Formula & Space group & System & Method & Remark & Theoretical electronic band gap [eV] & experiment \\
\hline
C7H6ClNO2 & P-1, #2 & P = 3 GPa & DD-r2SCANH & - & 5.86 & - \\
SnC & P21/m & at 2.5 GPa & LDA & - & 0.00 & - \\
Pb2MgSe3 & Immm & - & LAK & - & 1.23 & - \\
ordered Si0.5Ge0.375Sn0.125 & Pmm2, #25 & +4.5% (010) biaxial strain & B3LYP & doubtful & 0.96 & - \\
In6PSb5 & Pmmm, #47 & - & LDA (VWN) & - & 0.00 & - \\
LiNa2F6 & P321 & - & PBEsol & - & 0.00 & - \\
MoOBr2 & C2/m, #12 & P = 4 GPa & PBEsol+DMFT & - & 0.00 & - \\
BaCdNH & P6_3mc, #186 & - & DD-r2SCANH & - & 2.24 & - \\
Ag2CaGeS2Se2 & Fmm2, #42 & - & evGW0@r2SCAN & - & 2.36 & - \\
Co2Pt2NiAl5 & Amm2, #38 & - & HSE06 & - & 0.00 & - \\
B1 TlCl & - & -2% (110) biaxial strain & DD-r2SCANH & - & 3.42 & unstrained TlCl (Pm-3m): band gap = 3.2 eV (single crystal, luminescence excitation spectra) \\
ZnTiO3 & I4/mcm, #140 & - & PBEsol & - & 1.53 & ZnTiO3 (R-3): band gap = 3.1 eV \\
Cd2GeSiN4 & I-42m & +3% biaxial strain in the (001) plane, other dimensions held & vdW-DF-cx & - & 0.16 & - \\
TlMgSbBr6 & P312, #149 & - & r2SCAN0 & - & 4.25 & - \\
Ca2LuAgTe4 & P2/m & - & PBEsol & - & 0.30 & - \\
rock-salt CoO & Fm-3m & +1.6% biaxial strain in the (110) plane, other dimensions held & LDA & not the ground state & 0.00 & - \\